First-principles data

We ran DFT-PBEsol on CaMgF₄ [#65] (+1.2% axial strain in the [100] direction) and found that its theoretical band gap is 6.72 eV.
We ran PBE+U on K₂NaVO₃ [#136] and found that its net magnetic moment μ is 0.00 μ_B/atom.
When Co₂NiSi₆ [#139] is calculated with optB88-vdW, the frequency of the lowest Γ-point optical mode (negative values denote imaginary frequencies) is 130.5 cm⁻¹.
We ran DFT (r2SCAN) on Cs₂TaNbO₆ [#123] and found that its Hill shear modulus is 127.1 GPa, its Young's modulus E in the Hill approximation is 311.3 GPa, its C11 is 366.2 GPa, its C12 is 99.68 GPa and its C13 is 99.51 GPa.
When monoclinic HfO₂ ((001) biaxial strain, ε = +3%) is calculated with PET-OMat-S (machine-learned potential), the cell volume per atom is 12.1 A^3/atom. When unstrained HfO2 (P21/c) is measured, the volume is 11.53 Å³/atom (diffraction).
We ran PBE+D3(BJ) on rhombohedral Bi₂Se₃ [#166] and found that its formation energy is -0.40 eV per atom. Measurements on Bi2Se3 (R-3m) find a formation enthalpy of -139 kJ/mol (at 298 K, by electromotive force measurements).
When CaSnHf₂O₆ [#38] is calculated with DFT (r2SCAN), the formation energy is -3.22 eV per atom.
We ran DFT (r2SCAN) on a sheet of CoCl2 and found that its ionization energy is 6.91 eV.
When PtPdCo₂Si₄ [#6] is calculated with DFT-PBE, the cell volume per atom is 13.4 A^3/atom.
When a sheet of BiSb₅Te₉ (ΔL/L0 = +2% along the in-plane direction orthogonal to a shortest lattice vector, other dimensions clamped) is calculated with HSE06@PBE, the theoretical band gap is 0.94 eV.
We ran rev-vdW-DF2 on Rb₄HgP₂ [#166] and found that its cell volume per atom is 40.0 A^3/atom.
We ran PBE+D3(BJ) on TiPtSe₂Te₂ [#156] and found that its cell volume per atom is 22.9 A^3/atom.
We ran DFT-PBE on ErFe₃C₃ [#194] and found that its cell volume per atom is 10.7 A^3/atom.
When KLiNb₂O₆ [#5] ((001) biaxial strain, ε = +0.8%) is calculated with PET-MAD-S 1.6 (machine-learned potential), the cell volume per atom is 14.0 A^3/atom.
We ran DFT-PBE on westerveldite (FeAs) (under an applied pressure of 10 GPa) and found that its largest local spin magnetic moment μ_spin is 0.915 μB. Experiment gives FeAs (orthorhombic MnP-type, Pnma) at ambient pressure an ordered moment of 0.5 μB (powder, for Fe, 12 K, neutron diffraction).
We ran DFT (LDA) on Hf₂CuAl₃ [#8] and found that its DOS within ~0.2 eV of EF is 0.369 states/eV per atom.
When Ti₂Nb₃VN₆ [#156] ((0001) biaxial strain, ε = +3%) is calculated with PET-OMat-S (machine-learned potential), the energy difference ΔE with respect to the unstrained lattice is 12.33 meV per atom and the mean in-plane stress σ∥ (positive = tensile) is 7.099 GPa.
We ran PET-MAD-S 1.6 (machine-learned potential) on AgCu₂Sn [#38] ((100) biaxial strain, ε = +0.75%) and found that its energy difference ΔE with respect to the unstrained lattice is 0.620 meV per atom and its mean in-plane stress σ∥ (positive = tensile) is 0.866 GPa.
We ran PET-MAD-S 1.6+D3(BJ) (machine-learned potential) on InAl₂Bi₃ [#119] and found that its cell volume per atom is 33.7 A^3/atom.
When Zr₂Rh₄AlPb [#166] is calculated with PET-OMAD-S (machine-learned potential), the frequency of the lowest Γ-point optical mode (negative values denote imaginary frequencies) is 66.14 cm⁻¹.
When La₂Mn₅C₄ [#69] is calculated with DFT-PBE, the formation energy is -0.12 eV per atom.
When ScAlO₃ [#161] is calculated with vdW-DF-C09, the cell volume per atom is 9.8 A^3/atom. Experimentally, ScAlO3 (Pnma) has a volume of 9.30 Å³/atom (283 K, diffraction).
We ran HSE06@PBE on GeSi2O6 [C222] (-1.5% biaxial strain in the (001) plane, other dimensions held) and found that its theoretical Eg (direct) is 6.724 eV.
When B2NP [Cmm2] (at 1.5 GPa) is calculated with PBE+D3(BJ), the maximum first-shell bond length around phosphorus is 1.853 angstrom and the ΔV/V is -4.625 %.
When InGaSe₂ [#160] (at the lattice parameters of InGaS₂) is calculated with HSE06@PBE, the theoretical band gap is 1.29 eV.
We ran rev-vdW-DF2 on In₄C₂Ge [#160] and found that its cell volume per atom is 20.8 A^3/atom.
We ran vdW-DF-cx on Mg₂Mn₃AlSe₈ [#166] and found that its theoretical band gap is 0.00 eV.
When Ga₃SbS₄ [#139] ((001) biaxial strain, ε = -3%) is calculated with DFT-PBE, the cell volume per atom is 19.6 A^3/atom.
We ran DFT-PBEsol on Sc₆NiTe₂ [#189] and found that its cell volume per atom is 20.9 A^3/atom.
We ran DFT-PBEsol on FeCo [#166] and found that its cell volume per atom is 10.8 A^3/atom. As measured, FeCo (Pm-3m) has a volume of 11.66 Å³/atom (diffraction).
We ran DFT (r2SCAN) on NbSeTe [#156] and found that its DOS within ~0.4 eV of EF is 0.724 states/eV per atom.
We ran WC on CuPt [#187] and found that its resistivity–mean free path product in the basal plane is 6.784 10⁻¹⁶ Ω m² and its ρλ product along [001] is 12.69 10⁻¹⁶ Ω m².